First-principles data

Within HSE06, CsMnO2 (Pnma) is found to have a V/N of 19.1 Å3/atom. Within r2SCAN+U, K₃Cr₄F₁₂ (Pm, monoclinic) is found to have a V/N of 14.4 Å3/atom. Within r²SCAN, KPbVO₄ (P-1, triclinic) is found to have a V/N of 16.9 Å3/atom. Within r²SCAN, MgMn₆In₂Ga₂Sn₂ (P6/mmm, hexagonal) is found to have a V/N of 17.8 Å3/atom. Within r²SCAN, PuCoH₈ (Fm-3m, cubic) is found to have a V/N of 6.5 Å3/atom. Mn₂SnS₄ (Cmmm, orthorhombic) was studied in r²SCAN, where its V/N equals 20.1 Å3/atom. Within r²SCAN, FePt₅P (P4/mmm, tetragonal) is found to have a V/N of 14.9 Å3/atom. Ag₂NiO₂ (P-31m, trigonal) was studied in r²SCAN, where its V/N equals 12.5 Å3/atom. In the lab, Ag2NiO2 (R-3m) shows a volume of 11.82 Å³/atom (diffraction). Rb3Mn2Ge2O8 (P1) was studied in GGA-PBE, where its V/N equals 18.4 Å3/atom. Li4GeSe4 (I-42m) was studied in HSEsol, where its V/N equals 22.3 Å3/atom. Li₂(HF₂)F (P-6m2, hexagonal) was studied in GGA-PBE, where its V/N equals 8.6 Å3/atom. Within r2SCAN+rVV10, Ni(OH)2 (P-3m1) is found to have a V/N of 7.5 Å3/atom. Measurements on it find a volume of 7.80 Å³/atom (293 K, diffraction). Ga₂HfTe₄ (R-3m, rhombohedral) was studied in r²SCAN, where its V/N equals 32.0 Å3/atom. CaRuSi (P4/nmm, tetragonal) was studied in r²SCAN, where its V/N equals 20.0 Å3/atom. NiPt (R-3m) was studied in GGA-PBE, where its V/N equals 13.6 Å3/atom. Within r2SCAN+U, perovskite NaVF₃ is found to have a V/N of 12.2 Å3/atom. BaTeO₃ (R3m, rhombohedral) was studied in r²SCAN, where its V/N equals 17.3 Å3/atom. As measured, BaTeO3 (P21/m) has a volume of 18.76 Å³/atom (diffraction). Rb4Tl4CaO5 (C2/m) was studied in r2SCAN+rVV10, where its V/N equals 23.4 Å3/atom. Within HSE06, KNaTiO₃ (C2/c, monoclinic) is found to have a V/N of 14.4 Å3/atom. Within r²SCAN, CaYCo₂O₆ (Amm2, orthorhombic) is found to have a V/N of 9.9 Å3/atom. ZrTiB4 (Cmmm) was studied in r²SCAN, where its V/N equals 9.8 Å3/atom. Within GGA-PBEsol, monoclinic wolframite-type CuWO₄ is found to have a V/N of 10.8 Å3/atom. Measurements on CuWO4 (P-1) find a volume of 11.10 Å³/atom (diffraction). La₂Cu₃Si (P6/mmm, hexagonal) was studied in r²SCAN, where its V/N equals 21.2 Å3/atom. MnNbI₄ (P2/m, monoclinic) was studied in r2SCAN+U+rVV10, where its V/N equals 33.5 Å3/atom. Within r²SCAN, Li2RhPb (P4/nmm) is found to have a V/N of 16.6 Å3/atom. FeRuP (Pnma, orthorhombic) was studied in r²SCAN, where its V/N equals 11.8 Å3/atom. YHfF₇ (P2₁, monoclinic) was studied in r²SCAN, where its V/N equals 15.3 Å3/atom. U2Ti3Si4 (P21/c) was studied in r²SCAN, where its V/N equals 17.7 Å3/atom. When it is measured, the volume is 17.27 Å³/atom (diffraction). Within r2SCAN+U, KCr₃O₆ (C2/m, monoclinic) is found to have a V/N of 11.8 Å3/atom. Hf₅Ga₃ (P6₃/mcm, hexagonal) was studied in GGA-PBE, where its V/N equals 19.8 Å3/atom. Measurements on it find a volume of 19.48 Å³/atom (diffraction). Lu₃O₄Cl (R-3m, rhombohedral) was studied in GGA-PBE, where its V/N equals 15.4 Å3/atom. Within r2SCAN+rVV10, Rb₂PdS₆ (I4/m, tetragonal) is found to have a V/N of 28.8 Å3/atom.